Computed values

Lu4Co2Ni11B4 (Cmmm, No. 65) / PBE / total magnetic moment per atom: 0.08 μB per atom
SbFeO3 (R3m), -0.75% uniaxial strain along [0001] / PBE / total magnetic moment per atom: 0.00 μB per atom
Mn2ZnGe2O7 (P-421m) / r2SCAN / total magnetic moment per atom: 0.00 μB per atom
PdMnO3 (Pmma, No. 51) / r2SCAN / total magnetic moment per atom: 0.00 μB per atom
HfVO4 (Cmmm, No. 65), +2.25% strain applied along the [001] axis / PBE / total magnetic moment per atom: 0.17 μB per atom
CoZnO2 (P3m1, No. 156), (0001) in-plane biaxial strain of +0.75% / PBE (remark: not the ground state) / total magnetic moment per atom: 0.75 μB per atom
CoCu (P-6m2, No. 187), (10-10) in-plane biaxial strain of +1.6% / LDA / total magnetic moment per atom: 0.79 μB per atom
NiFe (Pm-3m) / LAK / total magnetic moment per atom: 1.93 μB per atom [measured: Fe0.5Ni0.5 (alloy, Fm-3m): saturation moment per atom 1.65 μB (magnetisation)]
LiMn4Ni3O12 (R-3, No. 148) / r2SCAN / total magnetic moment per atom: 0.85 μB per atom
α-Sr2VO4, (110) in-plane biaxial strain of +1.5% / SCAN / total magnetic moment per atom: 0.14 μB per atom
Fe8PtNi3 (P-3m1, No. 164) / PBEsol / total magnetic moment per atom: 1.91 μB per atom
TiV3O8 (Cm, No. 8), (001) in-plane biaxial strain of -1.2% / PBEsol / total magnetic moment per atom: 0.25 μB per atom